r²SCAN run on wurtzite GaP [P63mc], -1.5% biaxial strain in the (11-20) plane finished: volume = 19.8 Å³ per atom [measured: unstrained GaP (F-43m): volume 20.24 Å³/atom (diffraction)]
PET-OMat-S (machine-learned potential) run on V₄W [#87] finished: volume = 14.0 Å³ per atom
PET-OMAD-S (machine-learned potential) run on aluminum phosphide (AlP) [#136] finished: volume = 21.4 Å³ per atom
bond-order (force field) run on hexagonal zinc telluride [#186], (101̄0) in-plane biaxial strain of -0.75% finished: volume = 27.2 Å³ per atom [measured: unstrained ZnTe (P63mc): volume 27.59 Å³/atom (diffraction)]
PET-OMat-S (machine-learned potential) run on Y₃C [#71] finished: volume = 25.5 Å³ per atom
LDA run on Mg₃CdTeS₃ [#160], +0.5% axial strain in the [112̄0] direction finished: volume = 25.2 Å³ per atom
PET-MAD-S 1.6 (machine-learned potential) run on Cu₂ZnSnSe₃Te [#8] finished: volume = 24.5 Å³ per atom
r²SCAN run on SrCaLi₂P₂ [#164] finished: volume = 20.6 Å³ per atom
PET-OMAD-S (machine-learned potential) run on Sc₂InAlN₄ [#65] finished: volume = 10.8 Å³ per atom
PBEsol run on InGa₆P₇ [#44], (001) in-plane biaxial strain of +2.4% finished: volume = 21.3 Å³ per atom
PBEsol run on MgTaRh2 [P4/mmm] finished: volume = 15.3 Å³ per atom
PBEsol run on NbVN₂ [#44], -1.2% axial strain in the [001] direction finished: volume = 9.5 Å³ per atom
r²SCAN run on CeNiO₃ [#167] (remark: not the ground state; doubtful) finished: volume = 11.0 Å³ per atom
PBEsol run on CsBr2 [C2/m] finished: volume = 43.0 Å³ per atom
HSEsol run on SrCaPt₂Ga [#44], (010) in-plane biaxial strain of -1.5% finished: volume = 21.5 Å³ per atom
PET-OMat-S (machine-learned potential) run on Pb₅S₄Te [#166], (112̄0) in-plane biaxial strain of -2% finished: volume = 27.9 Å³ per atom